Simulation summary

At the DFT (r2SCAN) level, copper arsenide (Cu₃As) in Pmmn, No. 59 shows an atomic volume of 13 A^3/atom. Experiment gives Cu3As (P-3c1) a volume of 13.48 Å³/atom (diffraction).
According to r2SCAN+U, strontium zinc vanadium oxide (SrZn₁₅V₁₆O₄₈) in P1, No. 1 has an atomic volume of 11 A^3/atom.
According to DFT (r2SCAN), CaAg₇Cd₄Ge₄S₁₆ in P1, No. 1 has an atomic volume of 24 A^3/atom.
At the DFT (r2SCAN) level, Ni₄Cu₂GeSi in P4/mmm, No. 123 shows an atomic volume of 11 A^3/atom.
According to hybrid DFT (HSE06), LaLuCu₂W₄O₁₆ in P1, No. 1 has an atomic volume of 13 A^3/atom.
At the r2SCAN+rVV10 level, barium germanide (Ba₂Ge) in Pnma, No. 62 shows an atomic volume of 38 A^3/atom. In experiments on Ba2Ge (Pnma), the volume is 38.42 Å³/atom (diffraction).
At the r2SCAN+rVV10 level, thulium gallium sulfide (TmGaS₃) in Ama2, No. 40 shows an atomic volume of 25 A^3/atom.
At the r2SCAN+rVV10 level, SrTa4O11 in P6322 shows an atomic volume of 13 A^3/atom. Measurements on it find a volume of 13.05 Å³/atom (295 K, diffraction).
According to r2SCAN+rVV10, ZrGeO₃ in R3̄, No. 148 has an atomic volume of 16 A^3/atom.
At the hybrid DFT (HSE06) level, CdZn7Se8 in F-43m shows an atomic volume of 24 A^3/atom.
At the DFT (r2SCAN) level, strontium lead tantalum oxide (Sr₇PbTa₃₂O₈₈) in P312, No. 149 shows an atomic volume of 13 A^3/atom.
According to DFT (r2SCAN), strontium calcium zinc arsenide (SrCaZn₂As₃) in C2/m, No. 12 has an atomic volume of 23 A^3/atom.
At the DFT (PBEsol) level, Cr3Si-type Mo₃Si shows an atomic volume of 14 A^3/atom. As measured, it has a volume of 14.64 Å³/atom (diffraction).
At the DFT (r2SCAN) level, hafnium tantalum silicide (HfTa₂Si₆) in C222, No. 21 shows an atomic volume of 15 A^3/atom.
According to r2SCAN+rVV10, In₂GeI₈ in C2/m, No. 12 has an atomic volume of 41 A^3/atom.
At the DFT (r2SCAN) level, zinc-blende SnC shows an atomic volume of 16 A^3/atom.
According to DFT (r2SCAN), UCoAl intermetallic in P6̄2m, No. 189 has an atomic volume of 17 A^3/atom.
According to hybrid DFT (HSE06), dolomite-type SrSn(BO₃)₂ has an atomic volume of 12 A^3/atom. Experimentally, it has a volume of 11.82 Å³/atom (diffraction).
According to DFT (r2SCAN), La₄AsTe₃ in Cmmm, No. 65 has an atomic volume of 33 A^3/atom.
At the DFT (r2SCAN) level, scandium titanium nitride (ScTi₂N₃) in P3̄m1, No. 164 shows an atomic volume of 10 A^3/atom.
According to DFT (PBEsol), Hf₅Si₃N in P6₃/mcm, No. 193 has an atomic volume of 16 A^3/atom.
At the r2SCAN+rVV10 level, cesium lutetium cadmium telluride (CsLuCdTe₃) in Cmcm, No. 63 shows an atomic volume of 36 A^3/atom. As measured, it has a volume of 36.40 Å³/atom (293 K, diffraction).
According to r2SCAN+rVV10, yttrium bismuth oxide (Y₂Bi₂O) in C2/m, No. 12 has an atomic volume of 26 A^3/atom.
According to DFT (r2SCAN), Pd13Zn3 in I4/mmm has an atomic volume of 15 A^3/atom.
According to r2SCAN+D4, mercury arsenide (HgAs₂) in I4₁22, No. 98 has an atomic volume of 25 A^3/atom.
At the r2SCAN+rVV10 level, palladium selenide (Pd₂Se₃) in R3̄m, No. 166 shows an atomic volume of 20 A^3/atom.
At the r2SCAN+U level, CrO2 in Pnma shows an atomic volume of 10 A^3/atom. Experiment gives CrO2 (P42/mnm) a volume of 9.50 Å³/atom (diffraction).
At the DFT (r2SCAN) level, Ta2Pd5Pt5 in C2/m shows an atomic volume of 15 A^3/atom.
At the HSE06+D3 level, yttrium bismuth selenide (YBiSe₃) in R3m, No. 160 shows an atomic volume of 27 A^3/atom.
According to DFT (r2SCAN), Ca3NCl3 in P21/m has an atomic volume of 22 A^3/atom.
According to DFT (r2SCAN), terbium nickel aluminum silicide (Tb₂NiAl₄Si₂) in I4/mmm, No. 139 has an atomic volume of 18 A^3/atom.
According to DFT (r2SCAN), Ag₈Zn₃Sc₄TiF₂₈ in Pm, No. 6 has an atomic volume of 14 A^3/atom.